Computed values

GdLaO3 in P3m1, #156 was studied in PBEsol, where its length of lattice vector a equals 3.810 Å, its cell length c equals 5.931 Å, its ρ equals 7.662 g cm⁻³, its mean NN distance equals 2.335 Å and its minimum distance between any two atoms equals 2.244 Å.
Within LDA, Hf2CN in P-3m1, #164 is found to have a length of lattice vector a of 3.144 Å, a cell length c of 5.418 Å, a ρ of 13.71 g cm⁻³, a mean NN distance of 2.259 Å and a minimum distance between any two atoms of 2.254 Å.
KFeSe2 in C2/c, #15 was studied in PBE (remark: not the ground state), where its length of lattice vector a equals 7.337 Å, its b equals 11.69 Å, its cell length c equals 5.600 Å, its ρ equals 3.784 g cm⁻³, its mean NN distance equals 2.618 Å and its interaxial angle β in the conventional cell equals 112.5 °.
LaTaO4 in I-4m2, #119 was studied in PBEsol, where its length of lattice vector a equals 4.017 Å, its cell length c equals 11.90 Å, its ρ equals 6.638 g cm⁻³, its mean NN distance equals 2.033 Å and its minimum distance between any two atoms equals 1.969 Å.
S substituting for As in InBPAs in P3m1 (1 in 9) was studied in PBEsol, where its length of lattice vector a equals 3.762 Å, its cell length c equals 6.339 Å, its avg. dopant–NN distance (3 neighbors) equals 2.470 Å and its ΔV_atom/V_atom equals 1.831 %.
Within PBEsol, Hf5CN4 in I4/m is found to have a length of lattice vector a of 7.145 Å and a cell length c of 4.506 Å.
WMoSi4 in Imma was studied in PBEsol, where its length of lattice vector a equals 4.521 Å, its b equals 7.818 Å and its cell length c equals 9.042 Å.
Within PBEsol, VO2(R) is found to have a length of lattice vector a of 4.538 Å, a cell length c of 2.805 Å, a ρ of 4.769 g cm⁻³, a mean NN distance of 1.905 Å and a minimum distance between any two atoms of 1.905 Å. In the lab, it shows a = 4.54 Å (rutile, X-ray diffraction) and a density of 4.67 g/cm³ (rutile).
Within PBEsol, the Mn_Cu defect in CoCuAl in F-43m, #216 (substituted fraction x = 1/8) is found to have a length of lattice vector a of 5.463 Å, an avg. dopant–NN distance (8 neighbors) of 2.331 Å and a ΔV_atom/V_atom of 0.223 %.
Within PBEsol, TiAs in P63/mmc, #194 is found to have a length of lattice vector a of 3.598 Å, a cell length c of 11.97 Å, a ρ of 6.080 g cm⁻³, a mean NN distance of 2.533 Å and a minimum distance between any two atoms of 2.505 Å. As measured, it has a = 3.642, c = 12.092 Å (powder XRD).
Within PBE, C substituting for N (next to 1 Al and 3 Ga) in GaAl2N3 in P63mc (16.7% C) is found to have a length of lattice vector a of 3.153 Å, a cell length c of 15.68 Å, an avg. dopant–NN distance (4 neighbors) of 2.024 Å and a ΔV_atom/V_atom of 1.938 %.
The Hg_Au defect in Li2AuCd in Fm-3m, #225 (25% Hg-doped) was studied in r²SCAN, where its length of lattice vector a equals 6.376 Å, its avg. dopant–NN distance (8 neighbors) equals 2.805 Å and its ΔV_atom/V_atom equals 2.486 %.
Within PBE, TiTaSi2 in Immm (under +1% of biaxial strain in the (010) plane (on the ordered crystal's own axes)) is found to have a length of lattice vector a of 3.607 Å, a b of 4.503 Å and a cell length c of 7.595 Å.
The P_Se defect in Cd6S5Se in P3m1, #156 (substituted fraction x = 1/4) was studied in r²SCAN, where its length of lattice vector a equals 4.174 Å, its cell length c equals 20.54 Å, its avg. dopant–NN distance (4 neighbors) equals 2.517 Å and its ΔV_atom/V_atom equals -0.521 %.
The Zr_Ti defect in CsCl-type TiRu (substituted fraction x = 1/16) was studied in r²SCAN, where its length of lattice vector a equals 3.083 Å, its avg. dopant–NN distance (8 neighbors) equals 2.714 Å and its ΔV_atom/V_atom equals 1.287 %.
The Sc_In defect in chalcopyrite CuInS2 in I-42d, #122 (substituted fraction x = 1/8) was studied in PBE, where its length of lattice vector a equals 5.570 Å, its cell length c equals 11.23 Å, its avg. dopant–NN distance (4 neighbors) equals 2.478 Å and its ΔV_atom/V_atom equals -0.417 %.